Sn3Zr2SSe9 in P3m1, trigonal
functional: r²SCAN+D3(BJ)
atomic volume: 25.6 Å³ per atom

TiSi2-type titanium digermanide
functional: r²SCAN-L
density of states N(E) averaged over approximately E_F ± 0.2 eV: 0.357 states/eV per atom

famatinite-type In3GaAs4 in I-42m, +3% uniaxial strain along [001]
functional: r²SCAN
a: 5.941 Å
c lattice constant: 12.34 Å
density: 5.444 g/cm³
⟨d_NN⟩: 2.545 Å
shortest bond length from Ga to its first coordination sphere: 2.482 Å
longest Ga–neighbour distance in the first coordination sphere: 2.482 Å

TaB (tantalum monoboride) in Cmcm, orthorhombic
functional: r²SCAN
calculated band gap: 0.00 eV
expt.: band gap 0 eV (a metal, no gap)

C10H8BrP3O2 in P21/m, monoclinic
functional: TASK
directional harmonic mean hole mass ⟨1/m_h*⟩⁻¹: 4.418 m0

K2Ga2As3 in P21/c, monoclinic, uniaxial strain ∥ [100]: +2.25%
functional: AM05
calculated min. direct gap: 1.067 eV

ZnGeO3 (zinc metagermanate) in Amm2, orthorhombic
functional: GW (G₀W₀@HSE06)
calculated band gap: 4.53 eV

C (carbon) in C2/m, monoclinic, uniaxial strain ∥ [100]: +1%
functional: HSE
calculated band gap: 4.90 eV
expt.: C (diamond, Fd-3m): band gap 5.47 eV (undoped)

FeGa3 (iron trigallide) in P42/mnm, tetragonal, uniaxial strain ∥ [100]: -1.5%
functional: rSCAN
calculated band gap: 0.57 eV

Na2Li2SeTe in P4mm, tetragonal
functional: HSE
density: 3.295 g/cm³
⟨d_NN⟩: 2.779 Å
a: 4.360 Å
c lattice constant: 7.064 Å
Na-site bond distance averaged over the first neighbor shell: 3.351 Å

WCrCo in Imma, orthorhombic
functional: PET-OMat-S (machine-learned potential)
bulk modulus K: 257 GPa

In4Ga2P5As in P3m1, +3% uniaxial strain along [1-100]
functional: GGA-PBEsol
atomic volume: 24.4 Å³ per atom

post-perovskite Fe2O3 in Cmcm, +1.2% biaxial strain in the (010) plane
functional: GGA-PBEsol
remark: doubtful
atomic volume: 8.7 Å³ per atom
expt.: unstrained Fe2O3 (R-3c): volume 10.06 Å³/atom (diffraction)

Rb3ReH6 in Fm-3m, on the lattice of Cs3ReH6
functional: PBEsol+SOC
magnetization M: 0.19 μB/atom

Ti5Cu6Al in Immm, orthorhombic
functional: r²SCAN
atomic volume: 14.0 Å³ per atom

Ba3Mn2FeO9 in P3m1, trigonal, -0.75% equibiaxial strain in (0001)
functional: r²SCAN
density of states N(E) averaged over approximately E_F ± 0.4 eV: 0.444 states/eV per atom
spin polarization near E_F: 30.63 %
maximum site-projected spin moment: 3.534 μ_B
E_strain: 1.702 meV per atom
average in-plane stress (tensile positive): -2.625 GPa

IrIn4 in Im-3m
functional: LDA
ΔE_f: -0.03 eV per atom

SrCaOsH6 in F-43m, cubic
functional: LDA
m_e*: 0.70 m0

MgPbSSe in P-6m2, hexagonal, +1.6% biaxial strain parallel to (0001), zero out-of-plane strain
functional: GW (G₀W₀@PBE)
calculated min. direct gap: 1.293 eV

Nb5Sn3C in P63/mcm, hexagonal
functional: GGA-PBEsol
calculated band gap: 0.00 eV

MgCd2Sn2O5 in Cm, monoclinic, in the unit cell of MgCd2Zn2O5
functional: LDA
density of states N(E) averaged over approximately E_F ± 0.2 eV: 0.109 states/eV per atom

Mg3Pt3Ga2 in Immm, orthorhombic
functional: LAK
density of states N(E) averaged over approximately E_F ± 0.2 eV: 0.264 states/eV per atom

C4H4O2 in P21, monoclinic, P = 1.5 GPa
functional: r²SCAN+D3(BJ)
m_e*: 1.63 m0

ordered Cs0.5K2.5As in P3m1, trigonal
functional: GGA-PBEsol
atomic volume: 38.2 Å³ per atom